PbRuO3 in R3m was studied in PBE (remark: not the ground state), where its spin polarization near EF equals -14.24 % and its maximum atom-resolved spin moment equals 1.227 μB. ThLa in Pm-3m was studied in SevenNet-0 (machine-learned potential) (remark: doubtful: the cell is unstable against strain in DFT), where its second-order elastic constant C11 equals 25.87 GPa, its second-order elastic constant C12 equals 41.23 GPa and its second-order elastic constant C44 equals 7.69 GPa. RuFe3Sn4 in R3 was studied in PBE, where its E_f equals 0.14 eV per atom. Au3Ag2In2Sb3 in C2/m was studied in PBEsol, where its electronic DOS in a window of about ±0.2 eV centered on the Fermi energy equals 0.372 states/eV per atom. GdIr2Cd2Al8 in Cmcm was studied in PBE+U, where its average volume per atom equals 17.2 Å3/atom. Within SevenNet-l3i5+D3(BJ) (machine-learned potential), rhombohedral Sb2Se3 is found to have a Voigt–Reuss–Hill shear modulus of 20.68 GPa, a Hill Young's modulus EH of 54.26 GPa, a second-order elastic constant C11 of 82.13 GPa, a second-order elastic constant C12 of 34.33 GPa, a second-order elastic constant C13 of 37.20 GPa and a second-order elastic constant C33 of 57.04 GPa. O3-NaCoO2 in R-3m (at 15 GPa) was studied in revPBE (remark: doubtful), where its electron effective mass m* equals 1.18 m₀. Within PBEsol, TaReS2Te2 in P-6m2 (remark: doubtful: it includes the strain energy of another functional's geometry) is found to have an E_f of -0.50 eV per atom. LaBiAl2O6 in P4_2/mcm (+1% [100] uniaxial strain) was studied in PBEsol, where its average volume per atom equals 10.8 Å3/atom. Within rSCAN, BaGe in Cmcm (remark: doubtful: it includes the strain energy of another functional's geometry) is found to have an E_f of -0.66 eV per atom. Within PBEsol, cubic Si3N4 (+0.5% equibiaxial strain in (001)) is found to have a calculated density of 3.993 g/cm³, an average nearest-neighbor distance of 1.807 Å, a minimum first-shell distance around Si of 1.780 Å, a maximum distance from Si to its first-shell neighbors of 1.887 Å and an out-of-plane strain normal to (001) of -0.356 %. When unstrained Si3N4 (γ, spinel, Fd-3m) is measured, the density is 4.03 g/cm³. VW7N8 in P3m1 was studied in optB88-vdW, where its electronic DOS in a window of about ±0.4 eV centered on the Fermi energy equals 0.423 states/eV per atom. Rh3Cu3In2 in R-3m was studied in PBE, where its average volume per atom equals 15.2 Å3/atom. Within RPBE, HfTa3C4 in Pm-3m (at 2.5 GPa) (remark: doubtful) is found to have an electronic DOS in a window of about ±0.2 eV centered on the Fermi energy of 0.287 states/eV per atom. Within r2SCAN, W2CO in Cc (at 4 GPa) is found to have a computed Eg of 0.00 eV. Within PBEsol, orthorhombic BaI2 in Pnma is found to have an average volume per atom of 39.3 Å3/atom. Measurements on it find a volume of 42.18 Å³/atom (diffraction). Within LAK, W5Nb in Cmmm is found to have an electronic DOS in a window of about ±0.2 eV centered on the Fermi energy of 0.377 states/eV per atom. Sr2ZrTiO6 in P4/mmm was studied in PBE, where its lattice parameter along the a axis equals 5.725 Å, its cell parameter along the c axis equals 4.085 Å, its calculated density equals 5.089 g/cm³, its average nearest-neighbor distance equals 2.166 Å, its minimum first-shell distance around Zr equals 2.042 Å and its maximum distance from Zr to its first-shell neighbors equals 2.087 Å. Within PBEsol, SiGe in Ama2 (-1% uniaxial strain along [010]) is found to have a strain energy Es of 0.740 meV per atom and a uniaxial stress (tension positive) of -1.051 GPa. In9Al2GaTe3Se9 in P31m (+1% equibiaxial strain in (0001)) was studied in r²SCAN+D3(BJ)-ATM, where its computed lowest direct bandgap equals 0.757 eV. Within LDA, TiZr2O6 in Immm is found to have a computed Eg of 1.76 eV. PbSnBi2 in P3m1 (-0.75% equibiaxial strain in (0001)) was studied in PW91 (remark: doubtful), where its mean Fermi speed equals 5.808 10⁵ m/s. Within PBEsol, Zr2AlN in P63/mmc is found to have an E_f of -1.22 eV per atom. Within PBE, Cs2AuInCl6 in Pmn2_1 is found to have a calculated density of 3.913 g/cm³, an average nearest-neighbor distance of 2.696 Å, a lattice parameter along the a axis of 4.138 Å, a lattice parameter b of 10.39 Å, a cell parameter along the c axis of 15.59 Å and a mean radius of the first coordination shell around the chlorine site of 2.570 Å. Within SevenNet-l3i5 (machine-learned potential), Ge3Si5 in Amm2 (-1.6% [010] uniaxial strain) (remark: without LO-TO splitting) is found to have a top zone-centre optical mode of 438 cm^-1. Within PBE, NaLiNb2O6 in R3 (+1.5% equibiaxial strain in (0001)) is found to have a lattice parameter along the a axis of 5.474 Å, a cell parameter along the c axis of 13.90 Å, a calculated density of 4.303 g/cm³, an average nearest-neighbor distance of 1.965 Å, a minimum first-shell distance around Li of 2.168 Å and a maximum distance from Li to its first-shell neighbors of 2.370 Å. fluorite-type CoSi2 in Fm-3m (+3% shear deformation between [001] and [110]) was studied in PET-MAD-S 1.6 (machine-learned potential), where its strain energy Es equals 3.009 meV per atom and its shear stress σs equals 2.597 GPa. Within PBE, NiPO4 in P3121 (remark: doubtful: the gap is so narrow that the bands may be inverted) is found to have an electron effective mass m* of 2.58 m₀. Within PBE, PdCo3 in Cmmm is found to have a net magnetization of 1.39 μB per atom. A two-dimensional structure of In2SeS (biaxial strain ε∥ = -2%) was studied in PBE (remark: without LO-TO splitting), where its top zone-centre optical mode equals 276 cm^-1. Pb2TiHfO6 in P4/mmm (at 4 GPa) was studied in PBEsol, where its computed lowest direct bandgap equals 1.610 eV. Ga4AlPAs4 in R3m was studied in GFN1-xTB (tight binding), where its wavenumber of the lowest-lying optical phonon at the Brillouin zone centre (negative if imaginary) equals 36.71 cm^-1.